## K₃MoS₃ (potassium molybdenum sulfide) (No. 189)
r2SCAN+rVV10 results
calculated E_gap: 1.3 eV

## K₂P₂S₆ (No. 71)
GW (G0W0@r2SCAN) results
calculated E_gap: 3.6 eV

## KBe₂H₅ (potassium beryllium hydride) (No. 5)
DFT-HSE06 results
calculated E_gap: 5.8 eV

## Ga₂S₃ (gallium sulfide) (No. 14)
DFT-HSE06 results
calculated E_gap: 3.4 eV
observed: Ga2S3 (monoclinic, Cc): band gap = 3.05 eV (single crystal, 300 K, thermoreflectance)

## KInSn₂S₆ (potassium indium tin sulfide) (No. 12)
DFT-HSE06 results
calculated E_gap: 2.6 eV
observed: KInSn2S6 (trigonal, R-3m): band gap = 2.17 eV

## YCr4Al8 (I4/mmm)
DFT-r2SCAN results
calculated E_gap: 0.0 eV

## Cs₂CaScBr₆ (cesium calcium scandium bromide) (No. 187)
DD-r2SCANH with spin-orbit coupling results
calculated E_gap: 2.4 eV

## TlCo₂AlO₆ (thallium cobalt aluminum oxide) (No. 12)
DFT-HSE06 results
calculated E_gap: 2.8 eV

## Ca₂CoO₄ (calcium cobalt oxide) (No. 62)
DFT-HSE06 results
calculated E_gap: 3.3 eV

## BaBiO2Cl (Cmcm)
r2SCANh results
calculated E_gap: 4.4 eV
observed: band gap = 3.71 eV (powder, UV-vis diffuse reflectance)

## Li6BN3 (R-3m)
DFT-r2SCAN results
calculated E_gap: 0.9 eV

## Li₂ReO₃ (lithium rhenium oxide) (No. 167)
DFT-HSE06 results
calculated E_gap: 2.5 eV

## NaCuPdO2 (Imma)
DFT-HSE06 results
calculated E_gap: 2.3 eV

## Cr₂V₃O₆ (chromium vanadium oxide) (No. 12)
r2SCAN+U results
calculated E_gap: 1.0 eV

## BaHgF4 (I4/mcm)
DFT-HSE06 results
calculated E_gap: 4.3 eV

## Si₂ON₂ (No. 36)
DFT-HSE06 results
calculated E_gap: 6.6 eV

## Cs2NaIrH6 (Fm-3m)
DFT-PBE results
calculated E_gap: 1.7 eV

## ScCrO2(OH)2 (Cc)
DFT-HSE06 results
calculated E_gap: 4.5 eV

## intermetallic Ti₇CrFe₈ (No. 221)
DFT-PBEsol results
calculated E_gap: 0.0 eV

## RbKAg2Te2 (P4mm)
HSEsol results
calculated E_gap: 1.5 eV

## α-CsCl (Pm-3m)
DFT-HSE06 results
calculated E_gap: 6.7 eV
observed: band gap = 8.3 eV (CsCl type, mostly low-temperature values)

## delafossite CuTaN₂
DFT-HSE06 results
calculated E_gap: 1.5 eV
observed: optical gap = 1.5 eV (powder, diffuse reflectance)

## (H₃PO)(PI₃) (No. 1)
vdW-DF2 results
calculated E_gap: 1.8 eV

## Rb₂YbZnF₆ (rubidium ytterbium zinc fluoride) (No. 225)
DFT-r2SCAN results
calculated E_gap: 0.0 eV

## La₂TaSbO₈ (No. 3)
DFT-HSE06 results
calculated E_gap: 5.1 eV

## SrTiN₂ (strontium titanium nitride) (No. 14)
DFT-HSE06 results
calculated E_gap: 2.8 eV
observed: SrTiN2 (P4/nmm): band gap = 1.63 eV (polycrystal, optical absorption edge)

## Na₄Zn₂SnGe (sodium zinc tin germanide) (No. 59)
DFT-HSE06 results
calculated E_gap: 0.0 eV

## Co₂P₃O₁₀ (No. 11)
r2SCANh results
calculated E_gap: 0.9 eV

## Ca4PtAuN2 (Amm2)
DFT-r2SCAN results
calculated E_gap: 0.0 eV

## NaNH₂ (No. 82)
DFT-r2SCAN results
calculated E_gap: 2.2 eV

## 2H-MoSeS
r2SCAN+D4 results
calculated E_gap: 1.0 eV
observed: MoSeS (P3m1): band gap = 1.96 eV (film, 1 layer, 13 K, scanning tunnelling spectroscopy)

## Cd₄SiS₆ (No. 9)
r2SCANh results
calculated E_gap: 2.6 eV
observed: band gap = 2.75 eV (monoclinic)